DFT results

formula  symmetry  case  experiment  theory  remark  result
cubic dicopper antimonide (Cu2Sb)  Fm-3m  on the lattice of Rh2Sb  -  r2SCAN  -  mean distance to the nearest neighbour 2.596 Å; mean distance from the Cu site to its 4 nearest neighbours 2.596 Å
tetragonal Sn2AgZnSr  I-4m2  -  -  PBEsol  -  density of states within about 0.2 eV of the Fermi level 0.239 states/eV per atom; Drude plasma energy (mean over directions) 4.539 eV; Drude plasma energy (in the basal plane) 4.821 eV; Drude plasma energy (along c) 3.914 eV; resistivity times mean free path, ρλ (mean over directions) 21.74 10⁻¹⁶ Ω m²; resistivity times mean free path, ρλ (in the basal plane) 19.69 10⁻¹⁶ Ω m²
triclinic CdBa4  P-1  -  -  HSE06  -  calculated band gap 0.00 eV
MgLaNi2Ge2  P-3m1  -  -  r2SCAN  doubtful  resistivity at 300 K 58.2 μΩ cm
orthorhombic Zn3Pt6Mo2Cr  Cmmm  -  -  vdW-DF  not the ground state  density of states within about 0.4 eV of the Fermi level 0.554 states/eV per atom; spin polarisation near the Fermi level 30.23 %; largest spin moment on one atom 2.857 μB
trigonal Al2SrC2  P-3m1  +1% biaxial strain in the (0001) plane  -  r2SCAN  -  volume 14.4 Å³ per atom
trigonal ZrSn2S2Se4  P-3m1  -  -  r2SCAN+rVV10  -  energy of formation -0.91 eV per atom
trigonal Y2CF2  P-3m1  -  -  LDA  -  volume 14.0 Å³ per atom
orthorhombic AlYB  Cmcm  -  -  PBEsol  -  energy of formation -0.26 eV per atom
tetragonal Sn2CdBeP4  I-4  -  -  PET-OMAD-S (machine-learned potential)  -  lowest optical phonon at the zone centre (negative if imaginary) 74.10 cm⁻¹; mean lattice thermal conductivity at 300 K 17.32 W/(m K); lattice thermal conductivity across the c axis at 300 K 17.84 W/(m K); lattice thermal conductivity along the c axis at 300 K 16.28 W/(m K); mean lattice thermal conductivity at 300 K with a single isotope of each element 18.31 W/(m K)
3R-molybdenum(IV) selenide  -  +0.5% uniaxial strain along [1-100]  MoSe2 (monolayer, P63/mmc): highest zone-centre phonon 355.1 cm⁻¹ (monolayer, 4 K, near-resonant Raman)  LDA  without LO-TO splitting  top optical phonon 347 cm⁻¹
rhombohedral NbAg3SeTe3  R3m  -  -  HSE06  -  calculated smallest direct gap 2.157 eV
cubic ZnBa2SbO6  Fm-3m  -  -  PBEsol  -  energy of formation -2.01 eV per atom
InAl5P6  C222  -  -  LDA  -  energy of formation -0.54 eV per atom
tetragonal AlZr2  I4/mcm  +3% uniaxial strain along [100]  -  HSE06  without LO-TO splitting  top optical phonon 378 cm⁻¹
monoclinic Ga3AlP2Sb2  C2  -  -  PBEsol  -  volume 24.0 Å³ per atom
monoclinic In2Fr2I3Br  Pm  -  -  PBEsol  -  mean electronic relative permittivity 4.296; long-wavelength refractive index (mean over directions) 2.073
hexagonal CuKSe  P63/mmc  -  -  HSE06  -  calculated smallest direct gap 1.324 eV
monoclinic ZnLi2BrCl3  Cm  -  -  PET-OMAD-S+D3(BJ) (machine-learned potential)  -  energy of formation -1.57 eV per atom
rhombohedral NiV3Ta2  R-3m  -  -  LDA  doubtful: it includes the strain energy of another functional's geometry  energy of formation -0.13 eV per atom
cubic molybdenum (Mo)  Im-3m  -0.8% biaxial strain in the (111) plane  Mo (Im-3m): product of resistivity and mean free path 6.2 10⁻¹⁶ Ω m² (film, 295 K, by Fuchs' model, Fuchs-Sondheimer fit of resistivity against thickness); unstrained Mo (Im-3m): plasma energy 5.78 eV (from infrared Drude fit, optical), plasma energy 7.2 eV (295 K, Drude fit)  OFR2  -  density of states within about 0.2 eV of the Fermi level 0.602 states/eV per atom; mean Fermi velocity 8.130 10⁵ m/s; Drude plasma energy (mean over directions) 8.780 eV; Drude plasma energy (in the basal plane) 8.784 eV; Drude plasma energy (along c) 8.771 eV; resistivity times mean free path, ρλ (mean over directions) 5.938 10⁻¹⁶ Ω m²
monoclinic TiZrSr2O6  Pm  -  -  r2SCAN+D3(BJ)-ATM  -  hole mass (harmonic mean over directions) 2.970 m_e; highest zone-centre vibration of the computed cell 838.6 cm⁻¹; energy of mixing from SrTiO3 and SrZrO3 in the P21/m structure 8.731 meV/atom
tetragonal NiRhNb  I4mm  -  -  r2SCAN  -  density 9.972 g/cm³; mean distance to the nearest neighbour 2.620 Å; lattice constant a 3.199 Å; lattice constant c 8.285 Å; mean distance from the Ni site to its 10 nearest neighbours 2.669 Å
tetragonal MgCu2GeTe4  I-4  -  -  r2SCAN  -  elastic constant C33 68.80 GPa; elastic constant C44 28.96 GPa; Poisson's ratio (Hill average) 0.309; longitudinal speed of sound in a polycrystal 3.820 km/s; transverse speed of sound in a polycrystal 2.008 km/s; elastic Debye temperature 219.0 K